{"compound": "AcScTeO6", "space_group": "P312", "system": "+2% uniaxial strain along [0001], other dimensions held", "method": "DFT-HSE06", "calculated bandgap energy [eV]": 4.84}
{"compound": "Rb₂CdO₂", "space_group": "I4/mmm", "method": "DFT-PBEsol", "calculated bandgap energy [eV]": 1.74}
{"compound": "YAgO₂", "space_group": "P2/m", "method": "DD-RSH-CAM+SOC", "calculated bandgap energy [eV]": 3.72}
{"compound": "LiInSe₂ (lithium indium diselenide)", "space_group": "P-4m2", "system": "in the LiGaSe₂ lattice", "method": "r2SCAN50", "calculated bandgap energy [eV]": 5.19, "expt.": "unstrained LiInSe2 (Pna21): band gap = 2.86 eV"}
{"compound": "Ga₄NP₂As", "space_group": "R3m", "method": "r2SCAN+SOC", "calculated bandgap energy [eV]": 0.00}
{"compound": "Ga5PAs4", "space_group": "I-4", "method": "DFT-HSE06", "calculated bandgap energy [eV]": 1.64, "expt.": "GaP0.2As0.8 (alloy, F-43m): band gap = 1.67 eV (polycrystal, 1e+17 carriers per cm³, 300 K, direct, electroreflectance)"}
{"compound": "ordered Ga₀.₂₅Al₀.₇₅N", "space_group": "P3m1", "method": "DFT (LDA)", "calculated bandgap energy [eV]": 3.53, "expt.": "Ga0.25Al0.75N (alloy, wurtzite, P63mc): band gap = 5.25 eV (film, 300 K, deep-UV photoluminescence)"}
{"compound": "InGa3P2Sb2", "space_group": "C2", "method": "PBEsol+D3(BJ)", "calculated bandgap energy [eV]": 0.42}
{"compound": "CoGa₂Se₄", "space_group": "I-42m", "system": "(001) in-plane biaxial strain of +0.75%", "method": "DFT-HSE06", "calculated bandgap energy [eV]": 2.27}
{"compound": "CsSnS₃", "space_group": "P-1", "method": "DD-RSH-CAM", "calculated bandgap energy [eV]": 3.63, "expt.": "band gap = 2.44 eV (triclinic)"}
{"compound": "Hf2ZrCuN", "space_group": "P4/mmm", "method": "DFT-HSE06", "calculated bandgap energy [eV]": 0.00}
{"compound": "Sc₂NS", "space_group": "R3m", "method": "r2SCAN+SOC", "calculated bandgap energy [eV]": 0.00}
{"compound": "ordered CaSe₀.₂S₀.₆Te₀.₂", "space_group": "Cm", "system": "in the Sr₅SeS₃Te lattice", "method": "DFT-HSE06", "calculated bandgap energy [eV]": 3.29}
{"compound": "FrRbK₂OBr₂", "space_group": "I4mm", "method": "DFT-PBEsol", "calculated bandgap energy [eV]": 1.02}
{"compound": "Sc₃In₂GaN₆", "space_group": "P3m1", "system": "shear strain of +3.38% between the [1-100] and [0001] directions", "method": "DFT-r2SCAN", "calculated bandgap energy [eV]": 1.60}
{"compound": "CdBe₃SeTe₃", "space_group": "Amm2", "method": "DFT-HSE06", "calculated bandgap energy [eV]": 2.66}
{"compound": "LiSnN", "space_group": "P6₃mc", "system": "in the LiGeN lattice", "method": "DD-r2SCANH", "calculated bandgap energy [eV]": 0.96}
{"compound": "BaSnZr₂O₆", "space_group": "Imm2", "method": "DFT (LDA)", "calculated bandgap energy [eV]": 2.52}
{"compound": "FeCoPt₂", "space_group": "P4/mmm", "method": "DFT-HSE06", "calculated bandgap energy [eV]": 0.00}
{"compound": "Hf2ZrSe4Te2", "space_group": "P3m1", "method": "rVV10", "calculated bandgap energy [eV]": 0.00}
{"compound": "MgPb₄Se₄S", "space_group": "Immm", "method": "DFT-HSE06", "calculated bandgap energy [eV]": 0.82}
{"compound": "TiGeO₄", "space_group": "I-4m2", "method": "DFT-r2SCAN", "calculated bandgap energy [eV]": 2.93}
{"compound": "Ag₂CaSnS₄", "space_group": "I-42m", "method": "sX-LDA", "calculated bandgap energy [eV]": 1.88}
{"compound": "HfTiIr2Cu2Ga2", "space_group": "P-4m2", "method": "DFT-HSE06", "calculated bandgap energy [eV]": 0.00}
{"compound": "AcAgOS", "space_group": "P4/nmm", "method": "CAM-B3LYP", "calculated bandgap energy [eV]": 4.92}
{"compound": "MgSnSSe", "space_group": "C2/m", "method": "GAM", "calculated bandgap energy [eV]": 1.31}
{"compound": "FrAu3S2", "space_group": "P-3m1", "method": "LDA (VWN)", "calculated bandgap energy [eV]": 2.03}
{"compound": "CuAuCdGeTe₄", "space_group": "I-4", "system": "in the CuAuCdSiTe₄ lattice", "method": "revPBE0", "calculated bandgap energy [eV]": 1.03}
{"compound": "SiC (silicon carbide)", "space_group": "Ama2", "method": "HISS", "calculated bandgap energy [eV]": 0.00, "expt.": "SiC (4H polytype, P63mc): band gap = 3.26 eV"}
{"compound": "In₄Bi₃Se", "space_group": "I-42m", "method": "DFT-r2SCAN", "calculated bandgap energy [eV]": 0.00}
{"compound": "ordered LiBa₀.₅Ca₀.₅Sb₀.₅As₀.₅", "space_group": "C2/m", "method": "SCAN", "calculated bandgap energy [eV]": 0.80}
{"compound": "ordered ZnSn₀.₅Ge₀.₅P₂", "space_group": "I-4", "system": "shear strain of +2.4% between the [100] and [001] directions", "method": "MN15", "calculated bandgap energy [eV]": 3.03}